DFT results

We ran r2SCAN+rVV10 on InMgLiO$_3$ [Imm2] and found that its average volume per atom is 10.1 A^3/atom. We ran HSE06 hybrid DFT on cadmium titanium oxide [Pna2$_1$] and found that its average volume per atom is 11.0 A^3/atom. As measured, CdTiO3 (Pna21) has a volume of 11.03 Å³/atom (diffraction). When Ag16Ta15WO48 [R-3] is calculated with r2SCAN meta-GGA, the average volume per atom is 12.1 A^3/atom. When Cu$_2$Ba$_2$O$_3$ [C2/m] is calculated with r2SCAN meta-GGA, the average volume per atom is 21.1 A^3/atom. We ran r2SCAN meta-GGA on Co$_2$NpGe$_2$ [I4/mmm] and found that its average volume per atom is 16.2 A^3/atom. When Hf3Zn3N [Fd-3m] is calculated with DFT (PBEsol), the average volume per atom is 14.9 A^3/atom. We ran r2SCAN meta-GGA on GdCo2Si2 [I4/mmm] and found that its average volume per atom is 14.6 A^3/atom. We ran r2SCAN meta-GGA on MoTi$_4$BC$_4$ [I4/m] and found that its average volume per atom is 10.3 A^3/atom. We ran vdW-DF3-opt2 on CdHgAsBr [Pmma] and found that its average volume per atom is 31.1 A^3/atom. When RuAsTe [P2$_1$/c] is calculated with r2SCAN+rVV10, the average volume per atom is 19.7 A^3/atom. When GaHg$_2$CuTe$_4$ [Pmn2$_1$] is calculated with HSE06+D3, the average volume per atom is 29.6 A^3/atom. When RuMgLa [C2/m] is calculated with r2SCAN meta-GGA, the average volume per atom is 23.7 A^3/atom. When Ga$_2$Cd$_3$Te$_6$ [C2] is calculated with r2SCAN meta-GGA, the average volume per atom is 33.6 A^3/atom. We ran r2SCAN meta-GGA on AlW [Fd$\bar{3}$m] and found that its average volume per atom is 15.0 A^3/atom. We ran r2SCAN meta-GGA on ScBiCa$_2$O$_6$ [P2$_1$/c] and found that its average volume per atom is 12.8 A^3/atom. We ran r2SCAN+rVV10 on Hg$_2$MgS$_3$ [Imm2] and found that its average volume per atom is 24.5 A^3/atom. When TaTiSe$_4$ [P2/m] is calculated with r2SCAN+D4, the average volume per atom is 22.4 A^3/atom. When sarabauite CaSb$_{10}$O$_{10}$S$_6$ is calculated with HSE06 hybrid DFT, the average volume per atom is 20.8 A^3/atom. As measured, it has a volume of 19.86 Å³/atom (diffraction). We ran r2SCAN meta-GGA on ZnNdPO [R$\bar{3}$m] and found that its average volume per atom is 17.8 A^3/atom. We ran r2SCAN+rVV10 on Ba$_4$Sb$_4$S$_{11}$ [Pnnm] and found that its average volume per atom is 27.0 A^3/atom. We ran r2SCAN meta-GGA on Ag16CuHg7Si8O32 [P2] and found that its average volume per atom is 14.1 A^3/atom. When ordered GaSe$_{0.5}$S$_{2.5}$ [P1] is calculated with r2SCAN+rVV10, the average volume per atom is 24.2 A^3/atom. We ran r2SCAN meta-GGA on Ruddlesden-Popper distrontium titanate and found that its average volume per atom is 13.6 A^3/atom. Measurements on it find a volume of 13.58 Å³/atom (diffraction). When B2MgO6Zr [R-3] is calculated with r2SCAN meta-GGA, the average volume per atom is 9.9 A^3/atom. When YZr3Ir2 [Fd-3m] is calculated with r2SCAN meta-GGA, the average volume per atom is 21.6 A^3/atom. When BeCu$_4$ [I4/mmm] is calculated with r2SCAN meta-GGA, the average volume per atom is 10.7 A^3/atom. We ran r2SCAN+rVV10 on Ge$_4$AsTe$_5$ [Immm] and found that its average volume per atom is 25.9 A^3/atom. When Ir$_2$MgY$_2$ [Immm] is calculated with r2SCAN meta-GGA, the average volume per atom is 20.9 A^3/atom. We ran HSE06+D3 on W$_{17}$RuSe$_{36}$ [Amm2] (spin-restricted) and found that its average volume per atom is 18.9 A^3/atom. When Ga$_2$Ti$_3$N [P4$_1$32] is calculated with DFT (PBEsol), the average volume per atom is 13.0 A^3/atom. We ran revTPSS on Au$_3$Pd$_4$ [Immm] and found that its average volume per atom is 15.6 A^3/atom. When strontium metaniobate [Pbam] is calculated with r2SCAN meta-GGA, the average volume per atom is 13.4 A^3/atom. As measured, SrNb2O6 (P21/c) has a volume of 13.18 Å³/atom (diffraction).